First-principles data

| compound | symmetry | system | lab value | theory | remark | result |
|---|---|---|---|---|---|---|
| HfCuPtPd | Pmmm | - | - | rSCAN | - | DOS within ~0.2 eV of EF 0.765 states/eV per atom; average Fermi velocity 3.159 10⁵ m/s |
| InAl2NAs2 | P3m1 | -3% biaxial strain in the (0001) plane | - | vdW-DF3-opt2 | - | average volume per atom 19.6 Å³ per atom |
| La2Rh2Ag | P2/m | - | - | r2SCAN+SOC | - | DOS within ~0.2 eV of EF 0.522 states/eV per atom |
| MnS2 | R-3m | +2.4% biaxial strain in the (0001) plane | - | rVV10 | - | softest optical mode frequency at q = 0 (negative if unstable) 240.0 cm-1 |
| CaLa2Cu | P4mm | - | - | SCAN | - | calculated VBM–CBM gap 0.00 eV |
| EuAg5 | F-43m | - | EuAg5 (P6/mmm): volume 21.17 Å³/atom (diffraction) | HSE06 | - | average volume per atom 21.3 Å³ per atom |
| FrLiS | Cmcm | - | - | PBEsol | without LO-TO splitting | highest optical phonon frequency at Γ 670 cm-1 |
| CrSbF6 | R-3 | on the lattice of MoSbF6 | - | r2SCAN+rVV10 | - | net spin moment 0.38 μB per atom |
| ordered In0.5Al0.5P0.25As0.75 | P3m1 | +1.2% biaxial strain in the (10-10) plane | - | PBEsol | - | average volume per atom 25.1 Å³ per atom |
| Ta4WCr | P4/mmm | - | - | HSE12 | - | calculated VBM–CBM gap 0.00 eV |
| LiFe2IO6 | R3 | - | - | PBEsol+DMFT | - | calculated VBM–CBM gap 3.56 eV |
| ordered In0.2Sc0.2Al0.6N | R3m | +2.4% uniaxial strain along [0001] | - | MACE-MPA-0 (machine-learned potential) | - | strain energy per atom 6.006 meV per atom; σ_uniaxial (tensile > 0) 6.455 GPa |
| ordered BeBr1.5I0.5 | Cm | - | - | PET-MAD-S 1.6+D3(BJ) (machine-learned potential) | - | formation enthalpy -1.21 eV/atom |
| K3Bi3Te2SSe3 | Cm | - | - | PBEsol | - | calculated VBM–CBM gap 1.06 eV |
| CeCuGe | P63/mmc | +1.6% biaxial strain in the (0001) plane, other dimensions held | unstrained CeCuGe (P63/mmc): ordered moment 1.11 μB (for Ce, 1.5 K, neutron powder diffraction) | r2SCAN-L | - | DOS within ~0.2 eV of EF 0.827 states/eV per atom; spin polarization near the Fermi level 85.95 %; highest spin moment of any atom 0.898 Bohr magnetons |
| SnO2 | P21 | - | SnO2 (P42/mnm): volume 11.97 Å³/atom (diffraction) | r2SCAN | - | average volume per atom 22.2 Å³ per atom |
| LiYPdSn | F-43m | - | - | PBEsol+DMFT | - | largest long-lived d-shell local moment in the paramagnetic state 0.008 Bohr magnetons; maximum instantaneous local moment of a d shell 0.736 Bohr magnetons |
| NiGaO3 | P63/mmc | -0.5% biaxial strain in the (11-20) plane | - | HSE06 | - | highest spin moment of any atom 1.016 Bohr magnetons; strain energy per atom -31.63 meV per atom; average in-plane stress (tensile positive) 3.903 GPa |
| Ti2Co | I4/mmm | - | - | r2SCAN+SOC | - | net spin moment 0.18 μB per atom |
| Mg2ZnSTe2 | Imm2 | - | - | HSE06 | - | calculated VBM–CBM gap 2.50 eV |
| NiPt2Pd | P4/mmm | - | - | PET-OMat-S (machine-learned potential) | - | softest optical mode frequency at q = 0 (negative if unstable) 77.11 cm-1 |
| ordered Mg0.25Zn0.75F2 | Immm | - | - | r2SCAN+D4 | - | conduction-band effective mass 0.48 m0 |
| Mo | Im-3m | +1.6% biaxial strain in the (111) plane | Mo (Im-3m): product of resistivity and mean free path 7.7 10⁻¹⁶ Ω m² (film, 295 K, by Fuchs' model, Fuchs-Sondheimer fit of resistivity against thickness); unstrained Mo (Im-3m): plasma energy 7.46 eV (by Drude fit to optical constants), plasma energy 5.78 eV (from infrared Drude fit, optical) | revTPSS | - | DOS within ~0.2 eV of EF 0.608 states/eV per atom; average Fermi velocity 7.882 10⁵ m/s; direction-averaged Drude plasma frequency 8.422 eV; intraband plasma frequency ωp (E ∥ ab) 8.426 eV; Drude plasma energy ħω_p along the c axis 8.415 eV; orientationally averaged ρλ figure of merit 6.233 10⁻¹⁶ Ω m² |
| BeZnCdTe3 | Cc | - | - | PBEsol | - | calculated lowest direct bandgap 1.624 eV |
| Hf3TiRh4Bi4 | P-43m | - | - | AM05 | - | bulk modulus B0 140 GPa |
| Cr2Mn3Al | P4/mmm | at 20 GPa | - | PET-OMat-S (machine-learned potential) | - | softest optical mode frequency at q = 0 (negative if unstable) 157.2 cm-1 |
| Pd2B | C2/m | - | - | PBEsol+DMFT | - | calculated VBM–CBM gap 0.00 eV |
| Bi2InTe3SeCl | Cm | - | - | PBEsol | - | formation enthalpy -0.38 eV/atom |
| NiPt2Se6 | R-3 | - | - | OFR2 | - | DOS within ~0.4 eV of EF 0.388 states/eV per atom |
| TlInS | Cmcm | -2.4% biaxial strain in the (001) plane | - | PET-OMAD-S (machine-learned potential) | - | strain energy per atom 8.284 meV per atom; average in-plane stress (tensile positive) -2.220 GPa |
| InHfZn | I4mm | - | - | PBEsol | - | ab-plane ρ × λ 9.840 10⁻¹⁶ Ω m²; ρλ along the c-axis 26.38 10⁻¹⁶ Ω m² |
| HfNiZn2 | F-43m | - | - | MACE-MPA-0 (machine-learned potential) | - | bulk modulus B0 129 GPa |